| Compound | Space group | System | Theory | Remark | Result | measured |
|---|---|---|---|---|---|---|
| LiNiGaCl6 | P-31c | - | PBEsol | not the ground state | formation energy -1.04 eV per atom | - |
| LiH | Fm-3m | - | PBE | - | theoretical density 0.826 g cm⁻³; average distance from each atom to its closest neighbor 1.999 Å; lattice parameter along the a axis 3.998 Å; average Li-site bond length (6 nearest neighbors) 1.999 Å | density = 0.775 g/cm³ (fcc), a = 4.085 Å (rock salt, X-ray diffraction) |
| trigonal magnesium cadmium sulfide (MgCd2S3) | No. 156 | in the unit cell of MgZn2S3 | HSE06@PBE | - | calculated min. direct gap 2.979 eV | - |
| Ir | - | - | r2SCAN | - | cell volume per atom 14.3 Å^3/atom | volume = 14.15 Å³/atom (diffraction) |
| GeSi2 | C2/m | +1.5% biaxial strain in the (001) plane | HSE06 | - | calculated band-gap energy 0.88 eV | - |
| orthorhombic Mn-Co-Ni compound Mn2CoNi | No. 47 | - | PET-OMat-S (machine-learned potential) | not the ground state | cell volume per atom 10.6 Å^3/atom | - |
| hexagonal Y-Pt compound YPt5 | No. 191 | - | LDA | doubtful | DOS within ~0.2 eV of EF 0.633 states/eV per atom | - |
| BiFeO3 | R3c | - | PBEsol | not the ground state | DOS within ~0.2 eV of EF 0.586 states/eV per atom; near-EF spin polarization -63.75 %; largest single-site spin moment (m_max) 2.595 μ_B; ΔE relative to C2/m -7.24 meV atom⁻¹ | ordered moment = 3.7 μB (perovskite, for Fe, neutron diffraction) |
| α-cristobalite SiO2 | P41212 | - | GLLB-SC | - | calculated band-gap energy 9.83 eV | SiO2 (quartz, P3121): band gap = 9.0 eV (approximate) |
| trigonal zirconium tantalum nitride (ZrTaN2) | No. 164 | - | r2SCAN | - | cell volume per atom 11.6 Å^3/atom | - |
| tetragonal Pd-Ru compound PdRu | No. 123 | - | r2SCAN | - | cell volume per atom 14.2 Å^3/atom | - |
| trigonal scandium copper indium oxide (ScCu2InO4) | No. 164 | -3% equibiaxial strain in (0001) | MACE-MPA-0 (machine-learned potential) | - | E(ε) − E(0) 16.84 meV atom⁻¹; average in-plane stress (σxx + σyy)/2 (tensile > 0) -6.849 GPa | - |
| PbSrTa2O6 | P4/mmm | +0.75% biaxial strain in the (110) plane | PET-OMAD-S (machine-learned potential) | - | E(ε) − E(0) 1.228 meV atom⁻¹; average in-plane stress (σxx + σyy)/2 (tensile > 0) 1.929 GPa | - |
| orthorhombic lead zirconium tin oxide (Pb2ZrSnO6) | No. 25 | - | r2SCAN | doubtful: it includes the strain energy of another functional's geometry | formation energy -2.22 eV per atom | - |
| monoclinic lutetium nickel vanadium oxide (Lu2NiVO6) | No. 14 | - | PBE+U | - | lattice parameter along the a axis 5.215 Å; unit-cell parameter b 5.585 Å; c 9.021 Å; lattice angle β of the conventional cell 123.7 degrees | - |
| trigonal copper aluminum telluride (CuAlTe2) | No. 156 | - | LAK | - | calculated band-gap energy 0.00 eV | CuAlTe2 (I-42d): band gap = 2.06 eV (approximate) |
| VBiAl2O6 | R3 | - | LDA | - | formation energy -2.50 eV per atom | - |
| Sn3ICl5 | - | sheet | HSE06@PBE | - | calculated band-gap energy 3.09 eV | - |
| trigonal lanthanum yttrium oxide (LaYO3) | No. 156 | +2.4% equibiaxial strain in (0001) | PBEsol | - | E(ε) − E(0) 12.79 meV atom⁻¹; average in-plane stress (σxx + σyy)/2 (tensile > 0) 5.660 GPa | - |
| rhombohedral lithium iron nickel oxide (Li2FeNi3O8) | No. 166 | - | optB88-vdW | - | net magnetization 0.00 μ_B/atom | - |
| rhombohedral SbB2N3 | No. 167 | - | rev-vdW-DF2 | without LO-TO splitting | top zone-centre optical mode 1144 cm⁻¹ | - |
| tetragonal yttrium scandium indium nitride (YSc3In3N7) | No. 107 | +3.6% [110]/[001] shear strain | PBE | - | E(ε) − E(0) 6.510 meV atom⁻¹; stress in shear 4.574 GPa | - |
| monoclinic tantalum tungsten sulfide (TaWS4) | No. 8 | uniaxially strained by +3.6% along [100] | PBE+D3(BJ) | doubtful: the average over energy may be far from the value at the Fermi level itself, and can even change the other way | DOS within ~0.4 eV of EF 0.321 states/eV per atom | - |
| hexagonal VSiC2 | No. 186 | - | PBEsol | - | formation energy 0.09 eV per atom | - |
| TiO2 | P42/nmc | - | PBEsol | - | conduction-band effective mass 0.76 m_0 | TiO2 (anatase, I41/amd): electron mass = 1 m_e (single crystal) |
| karrooite (MgTi2O5) | No. 63 | - | PBE | - | calculated band-gap energy 2.78 eV | band gap = 3.4 eV (pseudobrookite) |
| molybdenum selenide (MoSe2) | - | ultrathin sheet, ε_biax = +3% in plane | GFN1-xTB (tight binding) | - | E(ε) − E(0) 17.31 meV atom⁻¹; mean in-plane 2D stress (positive = tensile) 2.586 N/m | - |
| monoclinic zirconium molybdenum carbide (Zr3MoC4) | No. 12 | uniaxially strained by +1.5% along [001] | PBEsol | - | lattice parameter along the a axis 10.71 Å; unit-cell parameter b 3.224 Å; c 5.679 Å; theoretical density 7.194 g cm⁻³; average distance from each atom to its closest neighbor 2.257 Å; shortest center-to-vertex distance in the C coordination polyhedron 2.231 Å | - |
| Li2GaAlGe2 | R3m | - | PBEsol | - | bulk modulus 58 GPa | - |
| tetragonal V2O2Se | No. 109 | - | r2SCAN | - | net magnetization 0.62 μ_B/atom | - |
| orthorhombic strontium magnesium hydride (SrMgH4) | No. 36 | - | PBEsol+D3(BJ) | - | calculated band-gap energy 2.44 eV | - |
| cubic hafnium nickel silicide (Hf6Ni16Si7) | No. 225 | - | PBE | - | lattice parameter along the a axis 11.40 Å | a = 11.39 Å (Th6Mn23 type (G phase)) |